Calculated properties

Task: estimate the HISS result for the (001) surface of Zr4TaN4 (space group I4/m) (4.6 Å film).
Answer: calculated band gap Eg 0.00 eV

Task: estimate the r2SCAN+SOC result for a (101)-oriented surface of RuMo4Nb5 (space group #123) (thickness t = 12.5 Å).
Answer: calculated band gap Eg 0.00 eV

Q: What does DFT-LDA give for RhIrCa2Si2 (space group #11)?
A: The calculated band gap Eg is 0.00 eV.

Task: estimate the HISS result for a (100)-oriented film of SnPd2Ca (about 8 Å thick, orientation given in the ordered crystal's axes, with germanium in place of the outermost tin).
Answer: calculated band gap Eg 0.00 eV

Task: estimate the HSE06 hybrid DFT result for a (11-20)-oriented surface of ZnV4GeC2 (space group #187) (thickness t = 4.4 Å).
Answer: calculated band gap Eg 0.00 eV

Task: estimate the r2SCAN meta-GGA result for a (10-10)-oriented surface of Cu5Rh (space group #155) (thickness t = 6.4 Å).
Answer: calculated band gap Eg 0.00 eV

Q: What does r2SCAN meta-GGA give for Pt2Th (space group #139)?
A: The calculated band gap Eg is 0.00 eV.
As measured, it has a band gap of 0 eV (metallic, no gap).

Q: What does r2SCAN+SOC give for InPdU (space group #189)?
A: The calculated band gap Eg is 0.00 eV.
As measured, InPdU (P-62m) has a band gap of 0 eV (ZrNiAl type, a metal, no gap).

Task: estimate the r2SCAN+SOC result for the (110) surface of Zr4TiC5 (space group I4/mmm) (9.2 Å film).
Answer: calculated band gap Eg 0.00 eV

Q: What does HSE06 hybrid DFT give for In3P2Sb (space group Pmm2)?
A: The calculated band gap Eg is 0.53 eV.

Q: What does r2SCAN meta-GGA give for LaY2Ag6Al6 (space group Fmmm)?
A: The calculated band gap Eg is 0.00 eV.

Q: What does r2SCAN meta-GGA give for the (010) surface of K5AuCl4 (space group C2/m) (4.4 Å film)?
A: The calculated band gap Eg is 4.09 eV.